Computed values

* Ag3Cu3In2 in Pmm2, -1% uniaxial strain along [100]: PET-OMat-S (machine-learned potential) (remark: doubtful: it relaxed to a cell whose proportions differ from the given one's by over 8%) average volume per atom 17.9 Å3/atom
* yttrium scandium aluminum nitride Y₃Sc₂AlN₆ in P3m1, #156, (0001)-plane biaxial strain: -2%: MACE-MPA-0 (machine-learned potential) average volume per atom 12.3 Å3/atom
* Co-Pd-Ni compound CoPd₂Ni in P4/mmm, #123: EAM (force field) average volume per atom 13.2 Å3/atom
* Ag-Cu-Al compound AgCuAl₆ in P4/mmm, #123, (001)-plane biaxial strain: +1.6%: EAM (force field) average volume per atom 16.3 Å3/atom
* LaHO2 in P21/m, -4.5% biaxial strain in the (001) plane: PET-MAD-S 1.6 (machine-learned potential) average volume per atom 12.7 Å3/atom
* BiCeBaNaO₆ in F-43m, #216: DFT-PBEsol average volume per atom 15.8 Å3/atom
* BaSrTi2O6 in Fm-3m, -3% uniaxial strain along [111]: DFT-PBEsol average volume per atom 12.1 Å3/atom
* Zn in R-3m, #166: DFT-PBE average volume per atom 15.6 Å3/atom; vs measured: Zn (P63/mmc): volume = 15.21 Å³/atom (diffraction)
* B₂NP in P3m1, #156: SevenNet-l3i5 (machine-learned potential) (remark: doubtful: it relaxed to a cell whose proportions differ from the given one's by over 8%) average volume per atom 8.1 Å3/atom
* Zr₇N₄O₈ in P-1, #2: DFT-PBE average volume per atom 12.5 Å3/atom
* 15R-SiC in R3m, +0.75% biaxial strain in the (0001) plane: GFN1-xTB (tight binding) average volume per atom 11.4 Å3/atom; vs measured: unstrained SiC (P3m1): volume = 10.35 Å³/atom (diffraction)
* scandium yttrium nitride ScYN₂ in P4/mmm, #123: DFT-PBE average volume per atom 13.2 Å3/atom